hybrid DFT (HSE06) run on Ta3O7F in Cmmm finished: calculated energy band gap = 3.79 eV
hybrid DFT (HSE06) run on AgZn2BO4 in I-42m, (100) surface, 7.1 Å film finished: calculated energy band gap = 2.13 eV
r2SCAN+rVV10 run on yttrium indium selenide Y₄InSe₃ in I4/mmm finished: calculated energy band gap = 0.00 eV
DFT-PBEsol run on antifluorite dimagnesium germanide(110) surface, film 6.7 angstroms in thickness finished: calculated energy band gap = 0.00 eV; vs lab value: bulk Mg2Ge (antifluorite, Fm-3m): band gap 0.54 eV (298 K)
hybrid DFT (HSE06) run on Ir₃Cu₄Al₃ intermetallic in P2/m, (100) surface, film 22.5 angstroms in thickness finished: calculated energy band gap = 0.00 eV
TASK run on Ba2Ga2O5 in C2/m finished: calculated energy band gap = 4.62 eV
r2SCAN+rVV10 run on Nb2Ni2GeSi in Pmc21, (010) surface, 21.3 Å film finished: calculated energy band gap = 0.00 eV
mBJ run on OsSbS in P21/c finished: calculated energy band gap = 1.39 eV; vs lab value: band gap 1.2 eV (powder, 300 K, handbook value)
hybrid DFT (HSE06) run on Ag₃Cu₂ intermetallic in P4mm, (110) surface, film 8.1 angstroms in thickness finished: calculated energy band gap = 0.00 eV
hybrid DFT (HSE06) run on TiRhCuSn intermetallic in F4̄3m, (110) surface, film 4.4 angstroms in thickness finished: calculated energy band gap = 0.00 eV
hybrid DFT (HSE06) run on RhNi₂Zn₃ intermetallic in P4/mmm, (101) surface, film 8.3 angstroms in thickness finished: calculated energy band gap = 0.00 eV
hybrid DFT (HSE06) run on barium palladium copper phosphide Ba₂PdCuP₂ in P6̄m2 finished: calculated energy band gap = 0.00 eV
MGGAC run on HgSnBi₂ intermetallic in Fm3̄m finished: calculated energy band gap = 0.00 eV
hybrid DFT (HSE06) run on Ca6Sn2O in Fm-3m, (111) surface, 5.6 Å film finished: calculated energy band gap = 0.00 eV
vdW-DF-C09 run on LaIrAl₂ intermetallic in Cmcm, (001) surface, film 11.0 angstroms in thickness finished: calculated energy band gap = 0.00 eV
DFT-PBEsol run on cobalt aluminum silicide Co₂AlSi, (110)-cut slab, thickness: approx. 8 Å, indexing: ordered cell, substitution: Ga for outermost Al finished: calculated energy band gap = 0.00 eV